{"formula": "Zn2SSe", "sg": "P3m1", "case": "neutral Zn vacancy (next to 1 S and 3 Se), 36-atom cell", "xc": "DFT (PBE)", "remark": "doubtful: the moment doesn't fit the electron count, so bands are partly filled on this k-mesh", "net spin magnetisation per cell [Bohr magnetons]": 0.750, "max. atomic spin moment ms [Bohr magnetons]": 0.102}
{"formula": "SnMg2GeO6", "sg": "R3", "xc": "HSEsol", "remark": "doubtful: it includes the strain energy of another functional's geometry", "ΔH_mix relative to MgGeO3 (R32) and MgSnO3 (R32) [meV per atom]": -0.859}
{"formula": "TiZrPbSrO6", "sg": "Pm", "xc": "SevenNet-l3i5 (machine-learned potential)", "remark": "doubtful: the cell and its end members may not have kept one structure", "ΔH_mix relative to Pb2ZrTiO6 (Pmm2) and Sr2ZrTiO6 (Pmm2) [meV per atom]": -3.234}
{"formula": "BiSbTe3", "sg": "C2/m", "case": "sheet, 2L", "xc": "PBEsol+D3", "ionisation energy [eV]": 4.70}
{"formula": "zinc-blende SiGe", "xc": "optB88-vdW", "remark": "doubtful: it includes the strain energy of another functional's geometry", "enthalpy of formation [eV/atom]": 0.03}
{"formula": "In4Sb3As", "sg": "P-43m", "xc": "PET-OMAD-S (machine-learned potential)", "highest Γ-point phonon frequency of the simulation cell [cm^-1]": 193.0}
{"formula": "Ti2LiO4", "sg": "I41/amd", "case": "Fe_Li center, 1/4 substitution", "xc": "DFT (PBE)", "electronic density of states near the Fermi level (within about 0.4 eV) [states/eV per atom]": 0.514, "spin polarisation near the Fermi level [%]": -15.64, "net spin magnetisation per cell [Bohr magnetons]": 4.458, "max. atomic spin moment ms [Bohr magnetons]": 3.277}
{"formula": "Ga3PAs2", "sg": "Imm2", "case": "(100) face, film 4.0 angstroms in thickness", "xc": "PBE0@PBE", "E_vac − E_CBM [eV]": 3.00}
{"formula": "AgTaS3", "sg": "Cmcm", "case": "(110) surface, 6.6 Å film", "xc": "PET-OMat-S (machine-learned potential)", "specific surface energy [J/m^2]": 0.62}
{"formula": "In3Al2As4P", "sg": "Imm2", "xc": "DFT (PBE)", "directionally averaged hole effective mass (harmonic mean) [m₀]": 0.096, "ΔH_mix relative to In3Al2As5 (Imm2) and In3Al2P5 (Imm2) [meV per atom]": 7.225}
{"formula": "Al2PSb", "sg": "P-4m2", "case": "neutral Cu interstitial, 32-atom cell", "xc": "DFT-LDA", "calculated largest gap near EF [eV]": 0.390, "calculated HOMO-LUMO energy gap ΔEHL [eV]": 0.000}
{"formula": "Zn8Cd8Mg4TeS19", "sg": "R3m", "xc": "r2SCAN meta-GGA", "lattice constant a [Å]": 8.003, "unit cell dimension c [Å]": 49.54}
{"formula": "TiZrN2", "sg": "Pmmn", "case": "(010) face, film 8.8 angstroms in thickness", "xc": "WC", "work function φ [eV]": 2.47}
{"formula": "zinc-blende ZnS", "sg": "F-43m", "case": "(110) face, film 5.7 angstroms in thickness", "xc": "PBE0@PBE", "calculated VBM–CBM gap [eV]": 4.15, "measured": "bulk ZnS (F-43m): band gap = 3.7 eV (295 K, optical transmission)"}
{"formula": "AlBNP", "sg": "P3m1", "case": "-1% biaxial strain in the (0001) plane, indexed on the ordered cell", "xc": "HSE03", "calculated largest gap near EF [eV]": 1.762, "calculated HOMO-LUMO energy gap ΔEHL [eV]": 1.762}
{"formula": "ZnCd4MgTe6", "sg": "Cm", "case": "In_Cd center (site 4 of 4), 1/12 substitution", "xc": "DFT (PBE)", "lattice constant a [Å]": 15.36, "unit-cell parameter b [Å]": 4.619, "unit cell dimension c [Å]": 13.12, "average distance from the dopant site to its 4 nearest neighbors [Å]": 2.961, "relative change in volume per atom [%]": 1.101}
{"formula": "CoRuTaTi", "sg": "P4mm", "case": "(110) face, film 4.3 angstroms in thickness", "xc": "CHGNet 0.3.0 (machine-learned potential)", "specific surface energy [J/m^2]": 1.23}
{"formula": "AlSc4N5", "sg": "Immm", "xc": "HSE03", "calculated direct band gap [eV]": 1.645}
{"formula": "ZnCd2S3", "sg": "C2", "case": "(100) face, film 12.0 angstroms in thickness", "xc": "revPBE", "E_vac − E_CBM [eV]": 4.13}
{"formula": "NiMg2", "sg": "I4/mcm", "xc": "DFT-LDA", "enthalpy of formation [eV/atom]": -0.17, "measured": "NiMg2 (hexagonal, P6222): formation enthalpy = -12.4 kcal/mol (298 K)"}
{"formula": "Sc4InN5", "sg": "R-3m", "xc": "DFT (PBEsol)", "calculated largest gap near EF [eV]": 0.376, "calculated HOMO-LUMO energy gap ΔEHL [eV]": 0.376}
{"formula": "MoWSTe3", "sg": "P3m1", "case": "neutral V_Te center (site 3 of 3), 24-atom simulation cell, with respect to the elemental phases", "xc": "rVV10", "energy of formation [eV]": 2.37}
{"formula": "VNb", "sg": "Cmmm", "xc": "DFT (PBEsol)", "electronic density of states near the Fermi level (within about 0.2 eV) [states/eV per atom]": 1.584, "Fermi velocity averaged over the Fermi surface [10⁵ m/s]": 4.023}
{"formula": "hafnium orthosilicate", "sg": "Cmmm", "case": "(010) face, film 6.6 angstroms in thickness", "xc": "MACE-MPA-0 (machine-learned potential)", "specific surface energy [J/m^2]": 0.90}
{"formula": "SnSi3Ge4", "sg": "P-43m", "xc": "GFN1-xTB (tight binding)", "volume per atom [Å3/atom]": 24.1}
{"formula": "wurtzite magnesia", "case": "Ga_Mg center, 1/18 substitution", "xc": "PET-MAD-S 1.6 (machine-learned potential)", "ΔE_sub [eV]": 2.77}
{"formula": "manganese diboride", "sg": "P6/mmm", "case": "neutral O_i center, 24-site supercell, μ_Mn at the Mn-rich limit", "xc": "SCAN", "remark": "doubtful: it includes the strain energy of another functional's geometry", "energy of formation [eV]": 4.45}
{"formula": "MnPbCl2I2", "sg": "P2/m", "case": "sheet, 2L", "xc": "PBE+D3(BJ)", "cleavage energy [J/m^2]": 0.22}
{"formula": "Cu2SrSb2", "sg": "P4/nmm", "case": "neutral V_Cu center (5-fold site), 30-atom simulation cell, with respect to the elemental phases", "xc": "PET-MAD-S 1.6 (machine-learned potential)", "energy of formation [eV]": -0.01}
{"formula": "wurtzite AlP", "sg": "P63mc", "case": "neutral P vacancy, 36-atom cell, Al-rich", "xc": "DFT-LDA", "remark": "doubtful: it includes the strain energy of another functional's geometry", "energy of formation [eV]": 3.06}
{"formula": "Th3B2C3", "sg": "P2/m", "case": "(110) face, film 13.0 angstroms in thickness", "xc": "r2SCAN meta-GGA", "electronic density of states near the Fermi level (within about 0.2 eV) [states/eV per atom]": 0.314}
{"formula": "Nb2CP MAX phase", "case": "neutral V_Nb center, 32-atom simulation cell, with respect to the elemental phases", "xc": "SCAN", "remark": "doubtful: it includes the strain energy of another functional's geometry", "energy of formation [eV]": 3.43}